ZrRuSi2 [R-3m] by HSE => volume 15.5 Å³/atom
SrBi2O4 [C2/m], +2% uniaxial strain along [001] by r2SCAN+D3(BJ) => volume 18.2 Å³/atom
tetragonal Cu$_2$ScLaO$_2$Te$_2$ [P4mm, no. 99] by GGA-PBEsol => volume 18.1 Å³/atom
rhombohedral TiNBr [R$\bar{3}$m, no. 166] by MACE-MPA-0+D3(BJ) (machine-learned potential) => volume 16.8 Å³/atom [measured: TiNBr (Pmmn): volume 18.26 Å³/atom (diffraction)]
Zr6C2O [P-31m] by GGA-PBEsol => volume 16.4 Å³/atom
trigonal Al$_2$Zn$_2$MgCa [P$\bar{3}$m1, no. 164] by PBEsol+D3(BJ) => volume 18.5 Å³/atom
orthorhombic Ca$_3$MgSr$_2$Ba$_6$ [Imm2, no. 44], +0.75% uniaxial strain along [100] by GGA-PBEsol => volume 48.4 Å³/atom
HfTe2 [P63mc], at 1.5 GPa by HSE06+D3(BJ) => volume 27.6 Å³/atom
orthorhombic GaRuMg [Pmmm, no. 47], +1.6% biaxial strain in the (100) plane by MACE-MPA-0 (machine-learned potential) => volume 19.0 Å³/atom
rhombohedral Na2ScO6Cl [R-3] by DFT-LDA => volume 9.7 Å³/atom
rhombohedral Bi$_2$Sr$_3$Se$_6$ [R$\bar{3}$m, no. 166], -1.5% uniaxial strain along [1-100] by r2SCAN+D3(BJ)-ATM => volume 29.7 Å³/atom
monoclinic Zr$_4$S$_5$Se$_3$ [Pm, no. 6] by rVV10 => volume 24.3 Å³/atom